{"formula": "monoclinic K₂NaH₂F", "sg": "No. 8", "xc": "PBEsol", "remark": "without LO-TO splitting", "highest-frequency Γ mode without LO–TO splitting [cm-1]": 878}
{"formula": "rhombohedral TlAsF₆", "sg": "No. 148", "case": "-3% biaxial strain in the (11-20) plane", "xc": "G0W0+BSE", "binding energy E_bind of the lowest momentum-direct exciton [eV]": 2.162, "energy of the lowest optically active exciton [eV]": 6.944, "index of refraction n at a wavelength of 589 nm accounting for electron-hole attraction": 1.607}
{"formula": "tetragonal YV₂Ga₂", "sg": "No. 139", "case": "at 10 GPa", "xc": "r2SCAN", "near-Fermi-level density of states (DOS, window half-width ≈ 0.2 eV) [states/eV per atom]": 0.851}
{"formula": "rhombohedral CdHg₃Se₃Te", "sg": "No. 160", "xc": "Stillinger-Weber (force field)", "remark": "without LO-TO splitting", "highest-frequency Γ mode without LO–TO splitting [cm-1]": 228}
{"formula": "orthorhombic Mg₃V₂O₈", "sg": "No. 64", "case": "+1% biaxial strain in the (001) plane, other dimensions held", "xc": "PBEsol", "static dielectric constant κ": 9.9, "measured": "unstrained Mg3V2O8 (Cmce): static permittivity = 9.4 (ceramic, microwave frequency)"}
{"formula": "KLiCdO2", "sg": "C2/m", "xc": "r2SCAN", "conduction-band effective mass [m0]": 0.40}
{"formula": "IrSbTe", "sg": "P213", "xc": "HSE06", "computed band gap E_g [eV]": 1.23}
{"formula": "monoclinic SiP", "sg": "No. 12", "case": "+3% uniaxial strain along [010], other dimensions held", "xc": "PET-MAD-S 1.6+D3(BJ) (machine-learned potential)", "remark": "without LO-TO splitting", "highest-frequency Γ mode without LO–TO splitting [cm-1]": 518, "measured": "unstrained SiP (Cmc21): highest zone-centre phonon = 554 cm⁻¹ (polarised Raman)"}
{"formula": "trigonal CdHg₃Zn₂Se₆", "sg": "No. 156", "xc": "PET-MAD-S 1.6 (machine-learned potential)", "E_f [eV/atom]": -0.52}
{"formula": "orthorhombic AgTlTe", "sg": "No. 62", "xc": "PBEsol", "remark": "without LO-TO splitting", "highest-frequency Γ mode without LO–TO splitting [cm-1]": 142}
{"formula": "VTiGe4", "sg": "C2/m", "xc": "HSE06", "computed band gap E_g [eV]": 0.00}
{"formula": "tetragonal CdPd₅As", "sg": "No. 123", "xc": "r2SCAN", "volume per atom [Å^3/atom]": 16.1}